Simulation summary

Crystal & Space group & System & Method & Remark & Hole conductivity effective mass (directional harmonic mean) [mₑ] & experimental value \\
\hline
HfZrGeSnO8 & I-4 & - & DFT (PBE) & doubtful & 3.193 & - \\
wurtzite InP & P63mc & -2% biaxial strain in the (11-20) plane & PBE+D3 & - & 0.173 & InP (P63mc): hole mass = 0.25 m_e (nanostructure, in the basal plane, magneto-photoluminescence up to 29 T) \\